Calculated properties

- Hf1 O4 Ta1 in Cmmm: DFT (PBE) cell volume per atom 12 Å³/atom
- wurtzite cadmium monoxide in P63mc: MACE-MPA-0 (machine-learned potential) bulk modulus K 91 GPa; vs measured: CdO (Fm-3m): bulk modulus 150 GPa (powder, high-pressure X-ray diffraction)
- Sc2 Se2 Te1 in R-3m: r2SCAN+rVV10 cell volume per atom 26 Å³/atom
- PbSnO3 in Amm2: DFT (PBE) lowest ω_opt(Γ) (< 0 if imaginary) -54.80 cm-1, mean clamped-ion dielectric constant 5.848, static refractive index n(0) averaged over directions 2.418
- Al10 Cu1 Ta1 in R-3: EAM (force field) single-crystal elastic constant C44 17.31 GPa, Hill-averaged Poisson ratio 0.371, polycrystalline longitudinal elastic wave velocity v_l 5.123 km/s, transverse wave speed c_T in a polycrystalline solid 2.318 km/s, Debye temperature from elastic constants 306.1 K
- S3 Se1 W2 in P3m1: PBE+D3(BJ) directionally averaged hole effective mass (harmonic mean) 0.682 m0
- B6 Ni20 Sn3 in Fm-3m, -1.5% uniaxial strain along [111]: DFT (PBEsol) cell volume per atom 10 Å³/atom; vs measured: unstrained B6 Ni20 Sn3 (Fm-3m): volume 10.26 Å³/atom (diffraction)
- 3C-carborundum in F-43m: DFT (PBE) G_Hill 186.6 GPa, VRH Young's modulus 433.2 GPa, energy relative to the P63mc phase 0.58 meV/atom, Hill-averaged Poisson ratio 0.161, empirically predicted hardness H_V 28.18 GPa; vs measured: shear modulus 168 GPa (β, ZnS type), Young's modulus 430 GPa (β, cubic), Poisson's ratio 0.21 (beta, polycrystal, 298 K, CVD), microindentation hardness 25.5 GPa (β)
- VReS2Se2 in P-6m2: DFT-LDA (remark: doubtful: it includes the strain energy of another functional's geometry) ΔE_f -0.6 eV per atom
- Ni1 S6 Si1 Y2 in P4/mmm: r2SCAN meta-GGA ΔE_f -1.0 eV per atom
- Al2 Ba1 Hf1 O6 in P4/mmm: MACE-MPA-0 (machine-learned potential) lowest ω_opt(Γ) (< 0 if imaginary) -181.1 cm-1
- O6 Sn1 Sr2 Ti1 in P4/mmm, +2.25% shear strain between [110] and [001]: DFT (PBE) (remark: doubtful) directionally averaged hole effective mass (harmonic mean) 1.155 m0
- Ga4 Pb1 Te7 in P-3m1: PBE+D3(BJ) calculated bandgap 0.0 eV
- S2 Sn1 Zn1 in P-6m2: r2SCAN+rVV10+SOC calculated minimum direct band gap 0.923 eV
- Co2 O5 Sr2 in P4/mmm, no spin: DFT (PBE) lattice constant a 5.376 Å, c lattice constant 3.784 Å, D_calc 5.666 g/cm³, avg. NN distance r_NN 2.041 Å
- Mn4 Ni1 Y1 in Cmcm: DFT (PBE) lattice constant a 4.046 Å, lattice parameter b 14.93 Å, c lattice constant 6.336 Å
- Ba2 O6 Sn1 Ti1 in Fm-3m: mBJ (remark: doubtful) directionally averaged hole effective mass (harmonic mean) 1.285 m0
- Bi3 Ge1 Sb1 Te7 in P3m1: r2SCAN+rVV10 average electron effective mass 0.18 m0
- Hf1 O6 Ru1 Sr2 in P4/mmm, -2.4% biaxial strain in the (100) plane: DFT (PBE) spin polarization P close to the Fermi level -8.25 %, mean in-plane stress σ_∥ (positive = tensile) -6.599 GPa
- Si3 Sn1 in C2/m, on the lattice of GeSi3: DFT (PBE) D(E) averaged from about 0.2 eV below to about 0.2 eV above E_F 0.174 states/eV per atom
- Se1 Te1 Zn2 in P-6m2, at 3 GPa: HSE06 hybrid DFT calculated minimum direct band gap 0.568 eV; vs measured: ZnSe0.5Te0.5 (alloy, F-43m) at ambient pressure: band gap 2.3 eV
- GaAlAsBi in I212121, on the lattice of GaAlAsSb: r2SCAN meta-GGA avg. NN distance r_NN 2.505 Å, mean bond length between the Bi site and its 4 nearest neighbours 2.686 Å
- S1 Se1 Zr1, freestanding sheet: HSE06 hybrid DFT conduction band minimum below the vacuum level 5.0 eV
- KGaF4 in I-4m2: SCAN ΔE_f -2.9 eV per atom